In the lab, Ba6SbB3S12 (P21/c) shows a volume of 25.59 Å³/atom (293 K, diffraction). When Ba6SbB3S12 (P2_1/c) is calculated with PBE0, the volume is 26.0 A^3/atom.

In the lab, CrO2 (P42/mnm) shows a volume of 9.50 Å³/atom (diffraction). We ran r2SCANh on rutile CrO2 (P42/mnm) and found that its volume is 9.3 A^3/atom.

In the lab, Ba5(BO3)3F (Pnma) shows a volume of 16.12 Å³/atom (293 K, diffraction). We ran AM05 on Ba5(BO3)3F (Pnma) and found that its volume is 16.2 A^3/atom.

As measured, Ag3CuS2 (I41/amd) has a volume of 18.41 Å³/atom (diffraction). When Ag3CuS2 (I41/amd) is calculated with MS2, the volume is 17.6 A^3/atom.

We ran r2SCAN+rVV10 on CsInCl3 (I4/m) and found that its volume is 31.2 A^3/atom.

As measured, Ti4O7 (P-1) has a volume of 10.60 Å³/atom (diffraction). We ran r2SCAN+D3 on Magnéli phase Ti4O7 and found that its volume is 10.4 A^3/atom.

Experiment gives V3Ge (Pm-3n) a volume of 13.55 Å³/atom (diffraction). We ran r2SCAN+rVV10 on A15 V3Ge and found that its volume is 13.2 A^3/atom.

Experimentally, RuP2 (Pnnm) has a volume of 14.42 Å³/atom (diffraction). When marcasite-type RuP2 (Pnnm) is calculated with r2SCAN-L, the volume is 14.8 A^3/atom.

Measurements on ZnSeO3 (Pbca) find a volume of 13.40 Å³/atom (diffraction). We ran PBE+D3 on ZnSeO3 (Pbca) and found that its volume is 13.6 A^3/atom.

In experiments on VIr (Cmmm), the volume is 13.67 Å³/atom (diffraction). We ran optB88-vdW on α-VIr and found that its volume is 13.8 A^3/atom.

We ran HSEsol on ThMn12-type TiBe12 and found that its volume is 8.4 A^3/atom.

In the lab, AlAs (F-43m) shows a volume of 22.67 Å³/atom (diffraction). We ran vdW-DF3-opt2 on AlAs and found that its volume is 23.1 A^3/atom.

Experimentally, VPt2 (Immm) has a volume of 14.39 Å³/atom (diffraction). When MoPt2-type VPt2 (Immm) is calculated with B3LYP, the volume is 15.5 A^3/atom.

When La3Si2 (P4/mbm) is calculated with vdW-DF2, the volume is 30.2 A^3/atom.

Measurements on Tl6SeI4 (P4/mnc) find a volume of 37.04 Å³/atom (diffraction). When Tl6SeI4 (P4/mnc) is calculated with rev-vdW-DF2, the volume is 37.5 A^3/atom.

Measurements on SrTa2O6 (Pnma) find a volume of 13.12 Å³/atom (diffraction). When α-SrTa2O6 is calculated with B3LYP, the volume is 13.5 A^3/atom.